{"formula": "intermetallic HfRuPdGa", "sg": "No. 119", "xc": "LDA", "average volume per atom [Å³ per atom]": 15}
{"formula": "BeIn2SiN4", "sg": "I-42m", "xc": "MS2", "average volume per atom [Å³ per atom]": 12}
{"formula": "TiV2SiC4", "sg": "No. 156", "xc": "PBEsol", "average volume per atom [Å³ per atom]": 11}
{"formula": "intermetallic YTi2Ir2", "sg": "No. 69", "xc": "rMS-RPBEl", "average volume per atom [Å³ per atom]": 19}
{"formula": "NbWS4 (niobium tungsten sulfide)", "sg": "No. 10", "xc": "HSE06+D3(BJ)", "average volume per atom [Å³ per atom]": 17}
{"formula": "Ca2Al3GaTe8", "sg": "Pm", "xc": "r2SCAN", "average volume per atom [Å³ per atom]": 32}
{"formula": "chalcopyrite BeSiN2", "sg": "I-42d", "case": "at 2.5 GPa", "xc": "r2SCAN", "average volume per atom [Å³ per atom]": 8, "measured": "BeSiN2 (Pna21) at ambient pressure: volume 8.36 Å³/atom (diffraction)"}
{"formula": "intermetallic TaNi3", "sg": "No. 223", "xc": "LDA", "average volume per atom [Å³ per atom]": 12, "measured": "TaNi3 (Pmmn): volume 12.22 Å³/atom (diffraction)"}
{"formula": "ScGeTe3", "sg": "No. 162", "xc": "r²SCAN+rVV10", "average volume per atom [Å³ per atom]": 31}
{"formula": "Mn6SSe2Te3", "sg": "No. 6", "xc": "PBEsol", "remark": "not the ground state", "average volume per atom [Å³ per atom]": 26}
{"formula": "CrFeCoGaC", "sg": "No. 47", "xc": "r2SCAN", "average volume per atom [Å³ per atom]": 11}
{"formula": "Cs2NaAuO (cesium sodium gold oxide)", "sg": "No. 123", "xc": "LDA", "average volume per atom [Å³ per atom]": 29}
{"formula": "BaAlGeF", "sg": "P4/nmm", "xc": "r2SCAN", "average volume per atom [Å³ per atom]": 22}
{"formula": "antiperovskite Co3MgC", "xc": "SevenNet-0 (machine-learned potential)", "average volume per atom [Å³ per atom]": 11}
{"formula": "ordered Cd0.2Hg0.8S", "sg": "No. 44", "xc": "PET-OMat-S (machine-learned potential)", "average volume per atom [Å³ per atom]": 27}
{"formula": "monoclinic ScOF", "xc": "r2SCAN", "average volume per atom [Å³ per atom]": 11, "measured": "volume 11.46 Å³/atom (diffraction)"}